DFT results

Formula, Symmetry, System, Functional, Remark, Calculated minimum direct band gap [eV], experiment
ordered W0.5Mo0.5Te2, Cm, "two-dimensional crystal, 2-layer-thick film", HSE06@PBE, -, 1.483, -
In2AlSb3 (100), I-4m2, 9.1-Å-thick slab, PBE+D3, -, 0.823, -
GaNbS2Se2, Pm, "two-dimensional crystal, 2-layer-thick film", r2SCAN+D3(BJ), doubtful: the gap is so narrow that the bands may be crossed or inverted, 0.035, -
SnSeS (110), Imma, 10.8-Å-thick slab, PBE+D3(BJ), -, 0.554, -
Mg3ZnO4, P4/mmm, "(110) surface, 8.5 Å film", HSEsol, -, 4.434, -
ZnSiCS, -, "(11-20)-oriented film, ~8 Å thick, indexed on the ordered crystal's axes", HSE06@PBE, -, 1.850, -
TlAlPAs (010), Pm, 14.6-Å-thick slab, LDA, -, 0.651, -
ScInN2, -, "(11-20) film, about 7 Å thick", r2SCAN+rVV10, -, 1.779, -
PbSn4Se5 (110), I4/mmm, 9.0-Å-thick slab, HSE03, -, 0.615, -
BaZn2As2, -, "(101) film, about 12 Å thick (on the ordered crystal's own axes)", PBE, -, 0.489, -
KAlF4 (potassium aluminium tetrafluoride), -, "(100)-oriented film, ≈7-Å-thick layer with the outermost F substituted by H, indices in the ordered crystal's lattice basis", r2SCAN, -, 6.732, -
cubic caesium hexafluoroaluminate (110), Fm-3m, 6.5-Å-thick slab, r2SCAN+rVV10, -, 5.726, -
orthorhombic ZnGeN2, Pna21, -, PBEsol, -, 1.847, band gap 3.2 eV
rutile TiO2, P42/mnm, "(110) surface, 6.5 Å film", r2SCANh, -, 3.706, "bulk TiO2 (rutile, P42/mnm): smallest direct gap 3.2 eV"
tetragonal zirconium(IV) oxide (100), -, 7.2-Å-thick slab, PBE, -, 3.605, "ZrO2 (tetragonal, P42/nmc): smallest direct gap 5.87 eV (film, nanostructure, 5 nm layers in Al2O3 nanolaminate, Al2O3 absorption subtracted, optical transmission and reflection)"
ordered Mg0.5Zn0.5Se, -, "(11-20)-oriented film, around 10 angstroms thick, outermost selenium swapped out for tellurium", HSE06@PBE, -, 3.146, -
CdI2-type magnesium diiodide, -, -, r2SCAN+D3(BJ), -, 4.532, -
ordered NaLiTe0.5Se0.5 (11-20), R3m, 9.4-Å-thick slab, HSE06@PBE, -, 2.980, -
rutile-type silicon(IV) oxide (100), -, 6.3-Å-thick slab, HSE06@PBE, -, 6.674, "bulk SiO2 (P42/mnm): optical gap 8.75 eV (single crystal, 290 K, optical absorption threshold)"
ordered In0.6Ga0.4P0.6As0.4 (11-20), R3m, 6.1-Å-thick slab, PBEsol, -, 0.665, -
SnO2 (tin(IV) oxide), Pbca, -, HSE03, -, 2.756, SnO2 (P42/mnm): band gap 3.6 eV (n-type)
InGaAlN3 (11-20), P3m1, 6.5-Å-thick slab, HSE06@PBE, -, 2.256, -
ordered Sn0.5Si0.5O2, P-421m, -, PBEsol, -, 1.979, -
BaSnS2, P21/c, -, HSE06@PBE, -, 2.451, band gap 2.4 eV (monoclinic)
ordered Ga0.5Al0.5N (11-20), R3m, 6.3-Å-thick slab, HSEsol, -, 3.360, -
BaAl2Te4, I422, "(100) surface, 16.9 Å film", rev-vdW-DF2, -, 1.656, -
2H-stannic sulfide, P-3m1, "two-dimensional crystal, 4-layer-thick film", HSE06@PBE, -, 2.483, "bulk SnS2 (CdI2 type (C6), P-3m1): smallest direct gap 2.88 eV (direct transition, optical absorption)"
Y2HfO5, Cmcm, -, HSE06@PBE, -, 5.965, -
InGaAlSb3 (010), Imm2, 8.9-Å-thick slab, HSE06@PBE, -, 1.145, -
M'-YTaO4, P2/c, "(010) surface, 16.6 Å film", PBEsol, -, 4.114, "bulk YTaO4 (C2/c): optical gap 5.0 eV (single crystal, absorption edge from Tauc plots of polarized transmittance)"
ordered Hf0.5Ti0.5O2 (010), P21/m, 5.8-Å-thick slab, PBEsol+U, -, 4.425, -
HgSe, -, "(110) film, about 9 Å thick, with S for the outermost Se", PBEsol, -, 0.537, -